Simulation summary

| Compound | Symmetry | Case | Functional | Result | measured |
|---|---|---|---|---|---|
| CsAuF6 | R-3m, rhombohedral | +1% biaxial (0001) strain at constant perpendicular cell length | PBE0-1/3+SOC | calculated smallest valence-to-conduction band gap at the same k-point 6.498 eV; E(ε) − E(0) 0.328 meV/atom; average in-plane normal stress (+ tensile, − compressive) 0.255 GPa | - |
| ordered Sc0.25Ga0.5Al0.25N | Cmmm, orthorhombic | +3% (010) biaxial strain | GW (G₀W₀@r2SCAN) | calculated smallest valence-to-conduction band gap at the same k-point 1.452 eV | - |
| Cd2Zn2SeTe3 | P3m1 | - | hybrid DFT (HSE06) | calculated smallest valence-to-conduction band gap at the same k-point 1.071 eV | - |
| beta-TeO3 | - | - | SG4 | calculated smallest valence-to-conduction band gap at the same k-point 1.381 eV | - |
| Pb3CdSe4 | C2/m | - | AM05 | calculated smallest valence-to-conduction band gap at the same k-point 0.852 eV | - |
| CsAgMgTe2 | I-4m2, tetragonal | - | DFT (r2SCAN) | calculated smallest valence-to-conduction band gap at the same k-point 2.211 eV | - |
| β-cristobalite SiO2 | I-42d, tetragonal | +3% [110]/[001] shear strain | evGW0@r2SCAN | calculated smallest valence-to-conduction band gap at the same k-point 9.440 eV | unstrained SiO2 (P42/mnm): optical gap 8.75 eV (single crystal, 290 K, optical absorption threshold) |
| Ga5Al2As4Sb3 | R3m, rhombohedral | -0.5% (10-10) biaxial strain | hybrid DFT (HSE06) | calculated smallest valence-to-conduction band gap at the same k-point 0.293 eV; E(ε) − E(0) 0.580 meV/atom; average in-plane normal stress (+ tensile, − compressive) -0.719 GPa | - |
| In2Si2O7 | C2/m, monoclinic | under uniaxial strain of -1.6% in the [010] direction | evGW0@r2SCAN | calculated smallest valence-to-conduction band gap at the same k-point 5.726 eV | - |
| RbYIn2F6 | R3 | at 3 GPa | DFT (r2SCAN) | calculated smallest valence-to-conduction band gap at the same k-point 3.454 eV | - |
| In4GeSb2Se | I-42m, tetragonal | at the lattice parameters of In4GeSb2Te | CAM-B3LYP | calculated smallest valence-to-conduction band gap at the same k-point 2.002 eV | - |
| YNbO4 | I41/amd, tetragonal | - | N12-SX | calculated smallest valence-to-conduction band gap at the same k-point 5.949 eV | YNbO4 (C2/c): band gap 4.1 eV (powder, absorption edge and luminescence excitation) |